Formula  Space group  observed  Method  Volume per atom [Å³/atom]
ZrIr7  Fm-3m  -  HSE06  14.6
cupric telluride  P42/mnm  CuTe (Pmmn): volume = 22.45 Å³/atom (diffraction)  PBEsol  24.5